First-principles data

compound & symmetry & case & functional & remark & result & observed \\
\hline
Zr₄Rh₄In₃Ga & Imm2, No. 44 & - & LAK & - & computed Eg 0.0 eV & - \\
(101) Pt₄Cu surface & I4/m, No. 87 & 9.8 Å film & r2SCAN+rVV10 & - & surface formation energy 2.7 J/m² & - \\
TiCrAs & P-62m & (10-10) surface, 5.7 Å film & DFT (r2SCAN) & doubtful & net magnetization 0.5 Bohr magnetons per atom & - \\
(100) Pb₂SnSe₃ surface & Cmmm, No. 65 & 9.1 Å film & optB86b-vdW & - & computed Eg 0.4 eV & Pb2SnSe3 (alloy, Fm-3m): band gap = 0.1 eV (film, doped, 2 K, infrared Landau-level magneto-spectroscopy) \\
Rb₅Hg₁₉ & I4/m, No. 87 & neutral Rb vacancy (V_{Rb}) (16-fold site), 24-atom cell, Rb-rich & DFT-PBEsol & - & formation energy E_f 1.5 eV & - \\
Zr₂TiS₆ & P-3m1, No. 164 & neutral Zr vacancy (V_{Zr}), 36-atom cell & r2SCAN+D3(BJ) & doubtful: the moment doesn't fit the electron count, so bands are partly filled on this k-mesh & computed gap between the highest occupied and lowest unoccupied levels 0.000 eV & - \\
VMo3Ga2C2 & P3m1 & neutral Mo vacancy (site 2 of 3), 32-atom cell, from the pure elements & DFT (r2SCAN) & - & formation energy E_f 1.0 eV & - \\
Ti2Pt9In & P4/mmm & - & DFT (LDA) & - & density of states N(E) averaged over approximately EF ± 0.4 eV 0.422 states/eV per atom & - \\
NiAs-type ScTe & - & Sn atom occupying a Sc lattice site (Sn_{Sc}), 1 in 24 & DFT (r2SCAN) & - & density of states N(E) averaged over approximately EF ± 0.4 eV 0.759 states/eV per atom & - \\
Sr2Pt2Pd2P3 & I-4m2 & (100) surface, 8.3 Å film & DFT (r2SCAN) & - & vacuum work function 3.9 eV & - \\
Mg2Au9 & P-1 & neutral Au vacancy (site 1 of 5), 33-atom cell, Mg-rich & DFT (r2SCAN) & - & formation energy E_f 0.3 eV & - \\
MoCoGa & I4mm, No. 107 & - & DFT-PBEsol & - & lowest optical-branch frequency at the BZ center (negative for an imaginary mode) 171.6 cm^-1 & - \\
As₅Te₇I & P1, No. 1 & neutral I antisite on the Te site (I_{Te}) (site 3 of 7), 26-atom cell & TASK & doubtful & net spin magnetic moment per cell 1.014 Bohr magnetons; largest atomic spin magnetic moment 0.223 Bohr magnetons & - \\
LiMnPO₄ & Cmcm, No. 63 & neutral O vacancy (V_{O}) (3-fold site), 28-atom cell & DFT (r2SCAN) & not the ground state & largest displacement of a host atom 0.173 Å & - \\
(0001) Ta₂WCo₉ surface & P-3m1, No. 164 & 12.4 Å film & DFT-PBEsol & - & ⟨dNN⟩ 2.471 Å; vertical distance between the film's topmost and bottommost nuclei 10.24 Å; closest atom–atom distance 2.423 Å & - \\
(11-20) Ta₃Cu₂Al₃ surface & P3m1, No. 156 & 4.4 Å film & DFT-PBEsol & - & vacuum work function 4.3 eV & - \\